Computed values

Sc₂Nb₂BC in Cm | PET-OMAD-S (machine-learned potential) | formation energy -0.3 eV atom⁻¹
CdS in P6₃mc | PBE | atomic volume 26 Å3/atom [observed: CdS (F-43m): volume 24.81 Å³/atom (diffraction)]
Bi, (0001)-oriented slab, about 8 Å thick, with Sb for the outermost Bi | PBEsol (remark: doubtful) | work function 4.7 eV
W2Se3Te in P21/m, sheet, 1 layer | optB86b-vdW (remark: doubtful: it includes the strain energy of another functional's geometry) | formation energy -0.3 eV atom⁻¹
Ni₃Zn₂O₈ in P6₃mc, neutral interstitial Zn (Znᵢ), 26-atom cell | PBEsol+U | total spin moment per cell 2 Bohr magnetons | highest spin magnetic moment among all atomic sites 0.853 Bohr magnetons
BaMn2Sb2 in I4/mmm, neutral Ba vacancy, 25-atom cell, from the pure elements | r2SCAN | defect formation energy 4.0 eV
InP in I4̄m2, substitutional Si on the P site (Si_P), under -1.5% of biaxial strain in the (001) plane, 1 in 16 | SevenNet-0 (machine-learned potential) | substitutional energy 1.2 eV
trirutile Fe₂TeO₆ | PBE (remark: not the ground state) | magnetic moment 0.7 μB/atom
Sn₂Si₂Ge₃C in Cm, (010)-oriented surface, 9.7 Å film | PBEsol | work function 4.4 eV
CoNi in R3̄m, neutral Co-on-Ni antisite (Co_Ni), 32-atom cell, Ni-rich | PBEsol | defect formation energy 0.0 eV
RuVO₄ in Cmmm, (100)-oriented surface, 13.0 Å film | optB88-vdW (remark: doubtful: it includes the strain energy of another functional's geometry) | surface formation energy 1.3 J m-2
NaBiCl₄ in C2/m | r2SCAN (remark: doubtful) | effective mass of electrons 0.85 m_e
RuPdZnPb in P4mm, (110) surface, 4.6 Å film | r2SCAN+SOC | work function 4.3 eV
InGaO₃, (100)-oriented slab, about 13 Å thick (on the ordered crystal's own axes), with Gd for the outermost In | PBEsol | ionization potential 5.9 eV
Ni in R3̄m, neutral H interstitial defect (Hᵢ), under +1.6% of biaxial strain in the (111) plane, 27-atom cell, from the pure elements | PW91 (remark: doubtful: it includes the strain energy of another functional's geometry) | defect formation energy 0.0 eV
CoRu in R3̄m, (112̄0)-oriented surface, 9.0 Å film | r2SCAN | magnetic moment 1.1 μB/atom
YPtBi in F-43m, (110) surface, 4.8 Å film | PBE | ionization potential 3.5 eV
tetragonal FeTe in P4/nmm, sheet, 2 layers | rev-vdW-DF2 | work function 4.5 eV [observed: FeTe (P4/nmm): work function 4.43 eV (film, 10 layers, (001) face, UPS)]
Ge₇Si₅ in Cm, substitutional Bi on the Ge site (Bi_Ge) (site 4 of 7), 1 in 21 | r2SCAN | a-axis lattice constant 14.67 Å | b lattice parameter 3.970 Å | unit-cell parameter c 9.422 Å | mean dopant-site bond length (CN = 4) 2.662 Å | relative change in volume per atom 2.202 %
MnP-type NiSi in Pnma | PBE | a-axis lattice constant 5.190 Å | b lattice parameter 3.351 Å | unit-cell parameter c 5.623 Å | ρ_calc 5.896 g/cm³ | mean NN distance 2.288 Å | shortest interatomic distance d_min 2.288 Å [observed: a = 5.175, b = 3.332, c = 5.609 Å (diffraction, on the paper's own axes), density 5.92 g/cm³ (orthorhombic, theoretical density)]
Ti3MoAl8 in Amm2, neutral Ti-on-Al antisite (next to 8 Al, 2 Mo and 2 Ti), 36-atom cell, from the pure elements | LDA (remark: doubtful: it includes the strain energy of another functional's geometry) | defect formation energy 0.2 eV
InGaN₂ in P3m1 | PBEsol | a-axis lattice constant 3.354 Å | unit-cell parameter c 16.50 Å
Si4SnGe3 in Pm-3m | r2SCAN | density of electronic states g(E) within roughly 0.4 eV on either side of the Fermi level 0.554 states/eV per atom
cubic CoSe₂ in Pa3̄, (001)-oriented surface, 8.8 Å film | PBEsol | magnetic moment 0.1 μB/atom